Computed values

1. MgCd3Cu6Si2 (magnesium cadmium copper silicide) in P3m1, #156: MACE-MPA-0 (machine-learned potential) Voigt–Reuss–Hill shear modulus 44.93 GPa, E_VRH 117.0 GPa, highest Γ-point phonon frequency of the simulation cell 347.0 1/cm, alloy formation enthalpy from the P63/mmc parent compounds Mg2Cu3Si and Cd2Cu3Si -8.488 meV atom⁻¹, ν_VRH 0.302, polycrystalline longitudinal sound velocity 4.612 km/s
2. HgZn2SSe2 in P1, #1: GGA-PBEsol (remark: doubtful: it relaxed to a cell whose proportions differ from the given one's by over 8%) Voigt–Reuss–Hill shear modulus 24.26 GPa, E_VRH 64.55 GPa, ν_VRH 0.331, polycrystalline longitudinal sound velocity 3.918 km/s, transverse wave speed cT in a polycrystalline solid 1.971 km/s, θD from the mean sound velocity 231.0 K
3. SrMn2F6 (strontium manganese fluoride) in P-31m, #162: PET-OMat-S (machine-learned potential) Voigt–Reuss–Hill shear modulus 23.37 GPa, E_VRH 62.06 GPa, elastic stiffness coefficient c11 96.25 GPa, elastic stiffness coefficient c12 52.71 GPa, elastic stiffness coefficient c13 47.55 GPa, elastic stiffness coefficient c33 65.58 GPa
4. LaFI2 in P6_3/mmc, #194: SevenNet-0+D3(BJ) (machine-learned potential) Voigt–Reuss–Hill shear modulus 9.18 GPa, E_VRH 23.92 GPa, elastic stiffness coefficient c11 54.44 GPa, elastic stiffness coefficient c12 28.51 GPa, elastic stiffness coefficient c13 6.50 GPa, elastic stiffness coefficient c33 21.27 GPa
5. Mg-Rh-Pd compound Mg5Rh4Pd in P4/mmm, #123: PET-OMAD-S (machine-learned potential) Voigt–Reuss–Hill shear modulus 58.74 GPa, E_VRH 150.8 GPa, elastic stiffness coefficient c11 169.2 GPa, elastic stiffness coefficient c12 90.54 GPa, elastic stiffness coefficient c13 88.89 GPa, elastic stiffness coefficient c33 170.5 GPa
6. Ti3Fe3As2P in P-6, #174: MACE-MPA-0 (machine-learned potential) Voigt–Reuss–Hill shear modulus 76.71 GPa, E_VRH 202.0 GPa, highest Γ-point phonon frequency of the simulation cell 356.0 1/cm, alloy formation enthalpy from the P-62m parent compounds TiFeP and TiFeAs 8.353 meV atom⁻¹, ν_VRH 0.316, polycrystalline longitudinal sound velocity 6.413 km/s
7. MgAgPdZn in Pmmm: PET-OMat-S (machine-learned potential) Voigt–Reuss–Hill shear modulus 29.61 GPa, E_VRH 80.26 GPa, ν_VRH 0.355, polycrystalline longitudinal sound velocity 4.105 km/s, transverse wave speed cT in a polycrystalline solid 1.945 km/s, θD from the mean sound velocity 257.9 K
8. Sr2IrN2 in I4/mmm: PET-MAD-S 1.6 (machine-learned potential) Voigt–Reuss–Hill shear modulus 34.96 GPa, E_VRH 90.36 GPa, elastic stiffness coefficient c11 109.3 GPa, elastic stiffness coefficient c12 49.69 GPa, elastic stiffness coefficient c13 37.62 GPa, elastic stiffness coefficient c33 199.0 GPa
9. Mn2Co4PdPtNi8 in I-42m, #121: PET-OMat-S (machine-learned potential) Voigt–Reuss–Hill shear modulus 85.40 GPa, E_VRH 216.5 GPa, highest Γ-point phonon frequency of the simulation cell 274.7 1/cm, alloy formation enthalpy from the P-4m2 parent compounds MnCo2PdNi4 and MnCo2PtNi4 -1.215 meV atom⁻¹, ν_VRH 0.268, polycrystalline longitudinal sound velocity 5.193 km/s
10. Co4NiPt4Cu in Cm: PET-OMat-S (machine-learned potential) Voigt–Reuss–Hill shear modulus 69.80 GPa, E_VRH 187.6 GPa, highest Γ-point phonon frequency of the simulation cell 255.8 1/cm, alloy formation enthalpy from the Cm parent compounds Co4Ni5Cu and Co4Pt5Cu -14.80 meV atom⁻¹, ν_VRH 0.344, polycrystalline longitudinal sound velocity 4.514 km/s
11. CuBiO2 (copper bismuth oxide) in C2/m, #12: MACE-MPA-0 (machine-learned potential) Voigt–Reuss–Hill shear modulus 16.55 GPa, E_VRH 44.73 GPa, ν_VRH 0.351, polycrystalline longitudinal sound velocity 3.162 km/s, transverse wave speed cT in a polycrystalline solid 1.515 km/s, θD from the mean sound velocity 195.2 K
12. ScHfRuIr in Imm2: PET-OMat-S (machine-learned potential) Voigt–Reuss–Hill shear modulus 90.35 GPa, E_VRH 232.3 GPa, ν_VRH 0.285, polycrystalline longitudinal sound velocity 4.876 km/s, transverse wave speed cT in a polycrystalline solid 2.672 km/s, θD from the mean sound velocity 345.3 K
13. CuTa2O6 (copper(II) tantalate) in P-1, #2: PET-OMat-S (machine-learned potential) Voigt–Reuss–Hill shear modulus 54.74 GPa, E_VRH 139.7 GPa, highest Γ-point phonon frequency of the simulation cell 830.8 1/cm, ν_VRH 0.276, polycrystalline longitudinal sound velocity 4.866 km/s, transverse wave speed cT in a polycrystalline solid 2.705 km/s
14. Zr5GaSn2 in I4/mcm: SevenNet-l3i5 (machine-learned potential) Voigt–Reuss–Hill shear modulus 34.27 GPa, E_VRH 92.35 GPa, elastic stiffness coefficient c11 158.7 GPa, elastic stiffness coefficient c12 86.48 GPa, elastic stiffness coefficient c13 66.53 GPa, elastic stiffness coefficient c33 152.3 GPa
15. Pd-Ag-Cu-In compound Pd2AgCuIn in R3m, #160: PET-OMAD-S (machine-learned potential) Voigt–Reuss–Hill shear modulus 38.88 GPa, E_VRH 106.1 GPa, elastic stiffness coefficient c11 176.5 GPa, elastic stiffness coefficient c12 102.6 GPa, elastic stiffness coefficient c13 98.83 GPa, elastic stiffness coefficient c33 234.7 GPa
16. Hf2NbVN4 (hafnium niobium vanadium nitride) in Cm, #8: SevenNet-l3i5 (machine-learned potential) Voigt–Reuss–Hill shear modulus 91.82 GPa, E_VRH 245.2 GPa, ν_VRH 0.335, polycrystalline longitudinal sound velocity 5.896 km/s, transverse wave speed cT in a polycrystalline solid 2.934 km/s, θD from the mean sound velocity 442.9 K
17. Cs3Al2GaBi3H3 in R3, #146: SevenNet-l3i5 (machine-learned potential) Voigt–Reuss–Hill shear modulus 6.91 GPa, E_VRH 17.51 GPa, highest Γ-point phonon frequency of the simulation cell 1534 1/cm, alloy formation enthalpy from the P3m1 parent compounds CsGaBiH and CsAlBiH -1.007 meV atom⁻¹, ν_VRH 0.266, polycrystalline longitudinal sound velocity 2.087 km/s
18. SnZnTe2 (tin zinc telluride) in P6_3mc, #186: rVV10 Voigt–Reuss–Hill shear modulus 10.39 GPa, E_VRH 27.27 GPa, elastic stiffness coefficient c11 53.13 GPa, elastic stiffness coefficient c12 19.75 GPa, elastic stiffness coefficient c13 10.81 GPa
19. Ge2TeSSe2 in P2_1, #4: PET-MAD-S 1.6+D3(BJ) (machine-learned potential) Voigt–Reuss–Hill shear modulus 8.50 GPa, E_VRH 21.32 GPa, highest Γ-point phonon frequency of the simulation cell 371.6 1/cm, ν_VRH 0.254
20. Mg4Pt2GaGe (magnesium platinum gallium germanide) in P-6m2, #187: SevenNet-0 (machine-learned potential) Voigt–Reuss–Hill shear modulus 25.80 GPa, E_VRH 70.78 GPa, elastic stiffness coefficient c11 138.0 GPa, elastic stiffness coefficient c12 101.5 GPa, elastic stiffness coefficient c13 54.22 GPa, elastic stiffness coefficient c33 139.1 GPa
21. Mn8Ga3Ge in Amm2: SevenNet-l3i5 (machine-learned potential) Voigt–Reuss–Hill shear modulus 49.57 GPa, E_VRH 135.2 GPa, highest Γ-point phonon frequency of the simulation cell 381.6 1/cm, alloy formation enthalpy from the I4/mmm parent compounds Mn2Ge and Mn2Ga -18.95 meV atom⁻¹, ν_VRH 0.364, polycrystalline longitudinal sound velocity 5.531 km/s
22. Mg2Si (dimagnesium silicide) in Fm-3m, #225: r²SCAN Voigt–Reuss–Hill shear modulus 51.70 GPa, E_VRH 120.1 GPa, elastic stiffness coefficient c11 129.5 GPa, elastic stiffness coefficient c12 23.94 GPa, elastic stiffness coefficient c44 51.00 GPa, ν_VRH 0.161; vs observed: shear modulus = 47.6 GPa (single crystal, isotropic average of measured single-crystal elastic constants), Young's modulus = 120 GPa (antifluorite), C11 = 121 GPa, C12 = 22 GPa (single crystal, 298 K, adiabatic), C44 = 46.4 GPa (sound velocities), Poisson's ratio = 0.18
23. Cu-Ni-In-Sn compound Cu8Ni4In3Sn in I4mm, #107: PET-OMat-S (machine-learned potential) Voigt–Reuss–Hill shear modulus 38.05 GPa, E_VRH 103.7 GPa, highest Γ-point phonon frequency of the simulation cell 228.8 1/cm, alloy formation enthalpy from the P4/nmm parent compounds Cu2NiSn and Cu2NiIn -1.360 meV atom⁻¹, ν_VRH 0.363, polycrystalline longitudinal sound velocity 4.421 km/s
24. V5PtC2 in Immm: MACE-MPA-0 (machine-learned potential) Voigt–Reuss–Hill shear modulus 79.62 GPa, E_VRH 217.8 GPa, ν_VRH 0.368, polycrystalline longitudinal sound velocity 6.687 km/s, transverse wave speed cT in a polycrystalline solid 3.055 km/s, θD from the mean sound velocity 453.8 K